Simulation summary

When Na2GeTeO6 in R3, no. 146 is calculated with r²SCAN, the net magnetic moment μ is 0.00 μ_B/atom.
We ran diffusion Monte Carlo on cohesion (with LDA's fixed nodes, against r2SCAN+rVV10) on NaBeAs in P6_3/mmc, no. 194 and found that its change in cohesive energy on going from DFT to diffusion QMC is -0.27 eV atom⁻¹.
When (H3O)Na2(HF)2(HF2)F2 in C2/m, no. 12 is calculated with r2SCAN+rVV10, the net magnetic moment μ is 0.00 μ_B/atom.
When Li2EuYbH6 in P4/mmm, no. 123 is calculated with r²SCAN, the ρ is 5.92 g cm⁻³, the energy relative to competing phases is 34 meV atom⁻¹, the cohesive energy is 2.71 eV atom⁻¹ and the N(E_F) is 0.15 per eV per atom.
We ran GGA-PBE on LiCuO in I4/mmm, no. 139 and found that its ρ is 4.10 g cm⁻³, its energy relative to competing phases is -41 meV atom⁻¹ and its cohesive energy is 3.95 eV atom⁻¹.
When Rb3MnF7 in P4/mbm, no. 127 is calculated with r2SCAN+U, the volume per atom is 17.1 Å^3/atom. In the lab, Rb3MnF7 (P4/mbm) shows a volume of 17.35 Å³/atom (diffraction).
We ran r2SCAN+rVV10 on Cs2CdI4 in I-42d, no. 122 and found that its volume per atom is 52.6 Å^3/atom. Experimentally, Cs2CdI4 (P21/m) has a volume of 48.51 Å³/atom (diffraction).
When YMnNi2Al2 in P6/mmm, no. 191 is calculated with GGA-PBE, the enthalpy of formation is -0.53 eV atom⁻¹.
When TlVCl3 in P6_3/mmc, no. 194 is calculated with r2SCAN+U, the enthalpy of formation is -1.46 eV atom⁻¹.
When ZrOsIr4 in P4/mmm, no. 123 is calculated with r²SCAN, the ρ is 19.32 g cm⁻³, the energy relative to competing phases is 25 meV atom⁻¹, the cohesive energy is 7.56 eV atom⁻¹ and the N(E_F) is 0.52 per eV per atom.
When Li3VS4 in I-42m, no. 121 is calculated with r²SCAN, the ρ is 2.02 g cm⁻³, the energy relative to competing phases is 17 meV atom⁻¹ and the cohesive energy is 3.90 eV atom⁻¹.
We ran r2SCANh on Sr2TaO3N in Cmcm, no. 63 and found that its net magnetic moment μ is 0.00 μ_B/atom.
When K2NaSb in P6_3/mmc, no. 194 is calculated with BEEF-vdW, the calculated band gap is 0.39 eV.
When Sr2FeRhO6 in P-6m2, no. 187 is calculated with r²SCAN, the maximum magnetic moment on an individual atom is 2.03 μB, the magnetisation μ_0M is 0.00 T and the energy by which FM order is favored over the best competing order is -12 meV per magnetic atom.
We ran r²SCAN on LiCuF4 in P21/c and found that its ρ is 3.96 g cm⁻³, its energy relative to competing phases is -7 meV atom⁻¹ and its cohesive energy is 3.69 eV atom⁻¹.
We ran r²SCAN on Mg4CdZnN4 in P4/mmm, no. 123 and found that its volume per atom is 16.6 Å^3/atom.